Calculated properties

* YbIn$_2$S$_4$ [Cccm, #66]: r2SCAN average volume per atom 23.9 A^3/atom
* Sr$_2$Fe$_2$OSe$_2$F$_2$ [I4/mmm, #139]: r2SCAN average volume per atom 17.2 A^3/atom
* AgPO$_3$ [I$\bar{4}$m2, #119]: PBE average volume per atom 28.7 A^3/atom [measured: AgPO3 (P21/c): volume 13.24 Å³/atom (293 K, diffraction)]
* HfTa$_4$C$_5$ [I4/m, #87]: r2SCAN average volume per atom 11.3 A^3/atom
* Ra2Cu3O4Br2 [I4/mmm]: r2SCAN average volume per atom 22.1 A^3/atom
* BeTe [P4/nmm, #129]: r2SCAN average volume per atom 25.3 A^3/atom
* Sc$_2$O$_2$S [P$\bar{3}$m1, #164]: r2SCAN average volume per atom 13.5 A^3/atom [measured: Sc2O2S (P63/mmc): volume 13.43 Å³/atom (diffraction)]
* La$_2$InTe$_4$Cl [Pbam, #55]: r2SCAN+rVV10 average volume per atom 29.8 A^3/atom